1. ordered PbS0.6Te0.4 in I4/mmm, no. 139: DFT (PBE) average volume per atom 30.6 Å3/atom
2. In in Im-3m, no. 229: r2SCAN meta-GGA average volume per atom 26.7 Å3/atom [experiment: In (I4/mmm): volume = 25.49 Å³/atom (diffraction)]
3. ThRh2 in Fd-3m, no. 227: DFT-LDA mean density of states in a window of roughly ±0.2 eV centred on EF 0.915 states/eV per atom
4. WHfSi2 in P-6m2, no. 187, on the lattice of WTiSi2: r2SCAN meta-GGA calculated band-gap energy 0.00 eV
5. Hg2Ca2AsSb in P4mm: DFT (PBEsol) average volume per atom 28.5 Å3/atom
6. PbTe in P63/mmc, no. 194: DFT (PBE) crystallographic density Dx 7.770 g/cc, mean NN distance 3.298 angstrom, lattice parameter along the a axis 4.559 angstrom, c-axis length 7.949 angstrom, shortest distance between lead and a neighbouring atom 3.298 angstrom [experiment: PbTe (altaite, Fm-3m): density = 8.16 g/cm³ (293 K)]
7. BaBe3O4 in P-62c, no. 190, on the lattice of SrBe3O4: HSE06 hybrid DFT calculated band-gap energy 6.01 eV
8. TiTaSiGe in Pmm2, no. 25, +2% uniaxial strain along [010]: r2SCAN+rVV10 mean density of states in a window of roughly ±0.2 eV centred on EF 0.472 states/eV per atom
9. B1 InSe: r2SCAN+D3(BJ)-ATM+SOC calculated band-gap energy 0.00 eV [experiment: InSe (rhombohedral, R3m): band gap = 1.32 eV (indirect)]
10. AgInO3 in R3m, no. 160, on the lattice of CuInO3: DFT (PBEsol) mean NN distance 1.985 angstrom, average distance from the Ag site to its 5 nearest neighbors 1.962 angstrom
11. Mo2Cr2CN3 in P-6m2, no. 187, P-6m2 order with 15% unlike pairs: MACE-MPA-0 (machine-learned potential) average volume per atom 9.3 Å3/atom
12. Bi4SSe3Te2, sheet: DFT (PBE) lattice parameter along the a axis 4.237 angstrom, unit-cell parameter b 7.338 angstrom, mean NN distance 2.946 angstrom, distance between the outermost atomic planes 7.270 angstrom
13. Li2PdCd in Fm-3m, no. 225: PET-MAD-S 1.6 (machine-learned potential) (remark: without LO-TO splitting) highest Γ-point phonon frequency 409 1/cm
14. CdZnSSe in P3m1, no. 156, on the lattice of HgZnSSe: DFT (PBEsol) C33 109.0 GPa, C44 18.33 GPa, Poisson's ratio (Voigt–Reuss–Hill average) 0.336, polycrystalline longitudinal elastic wave velocity vl 4.192 km/s, isotropic aggregate VS 2.084 km/s, elastic Debye temperature θD 241.8 K
15. ordered Ge1.5Sn1.5N4 in R-3m, no. 166, +2% biaxial strain in the (11-20) plane: PBE+D3(BJ) effective mass of electrons 0.10 m0
16. HgSO4 in F-43m, no. 216: SevenNet-0 (machine-learned potential) average volume per atom 26.9 Å3/atom [experiment: HgSO4 (Pmn21): volume = 12.65 Å³/atom (diffraction)]
17. HfO2 in Pca21: GW (G0W0@PBE) calculated minimum direct band gap 6.320 eV [experiment: HfO2 (phase not stated): smallest direct gap = 5.9 eV]
18. orthorhombic tridymite (SiO2) in C2221, +4.5% uniaxial strain along [010]: r2SCAN+D3(BJ) lowest Γ-point phonon frequency excluding acoustic modes (imaginary reported as negative) 57.84 1/cm, average electronic part of the relative permittivity 2.162, long-wavelength index of refraction (isotropic average) 1.470 [experiment: unstrained SiO2 (amorphous): electronic permittivity = 2.25; unstrained SiO2 (quartz, P3121): refractive index = 1.5418 (at 656.3 nm, 293 K)]
19. HfNiGe2Si2 in C2, no. 5: PET-OMat-S (machine-learned potential) (remark: without LO-TO splitting) highest Γ-point phonon frequency 355 1/cm
20. ZnO in F-43m, no. 216, +1.8% shear strain between [001] and [110]: MACE-MPA-0 (machine-learned potential) (remark: without LO-TO splitting) highest Γ-point phonon frequency 357 1/cm [experiment: unstrained ZnO (P63mc): highest zone-centre phonon = 551.7 cm⁻¹ (single crystal, 10 K, inelastic neutron scattering)]
21. LaPd2Al3 in P6/mmm, no. 191: DFT (PBEsol) average volume per atom 18.2 Å3/atom [experiment: volume = 18.51 Å³/atom (diffraction)]
22. HfZr6CN6 in Cm, no. 8, +0.75% biaxial strain in the (100) plane: PET-MAD-S 1.6 (machine-learned potential) average volume per atom 12.4 Å3/atom
23. Sn2Si4CGe5 in P3m1, no. 156: DFT-LDA mean density of states in a window of roughly ±0.4 eV centred on EF 0.158 states/eV per atom
24. HgTe in F-43m: PET-OMat-S (machine-learned potential) energy relative to the P3221 phase -46.46 meV atom⁻¹
25. In3PSb2 in I4/mmm, no. 139, +1.6% uniaxial strain along [001], other dimensions held: PET-OMAD-S (machine-learned potential) strain energy Es 1.910 meV atom⁻¹, σ (uniaxial, tension positive) 1.438 GPa
26. 8H-SiC in P63mc, no. 186, -4.5% uniaxial strain along [0001]: r2SCAN meta-GGA hole eff. mass (directional harmonic avg.) 0.519 m0, strain energy Es 39.19 meV atom⁻¹, σ (uniaxial, tension positive) -27.43 GPa [experiment: unstrained SiC (phase not stated): hole mass = 1 m_e (mean value)]
27. W3Ag in P2/m: DFT (PBE) crystallographic density Dx 16.65 g/cc, mean NN distance 2.700 angstrom, lattice parameter along the a axis 2.700 angstrom, unit-cell parameter b 4.551 angstrom, c-axis length 5.446 angstrom, lattice angle β of the conventional cell 100.6 degrees
28. SrLaGaO4 in I4mm, -1.5% biaxial strain in the (100) plane, other dimensions held: DFT (PBEsol) mean NN distance 2.076 angstrom, shortest O nearest-neighbour distance 1.897 angstrom, longest O–X distance (X = first-shell neighbor) 2.370 angstrom
29. MgCdSc4O8 in F-43m, no. 216: MACE-MPA-0 (machine-learned potential) arithmetic mean of the Voigt and Reuss shear moduli 59.79 GPa, polycrystalline Young's modulus (Hill) 156.2 GPa, C11 188.1 GPa, C12 107.7 GPa, C44 78.03 GPa, Poisson's ratio (Voigt–Reuss–Hill average) 0.306
30. Sb3InSe2Te4, sheet, -0.75% uniaxial strain in its plane, at right angles to a shortest lattice vector: HSE06@PBE (remark: doubtful) E_vac − E_CBM 4.26 eV
31. LaTiO2Te in P4/mmm, no. 123: PET-OMAD-S (machine-learned potential) average volume per atom 18.3 Å3/atom
32. ScGa2AlO6 in Cm, at 5 GPa: GLLB-SC effective mass of electrons 0.39 m0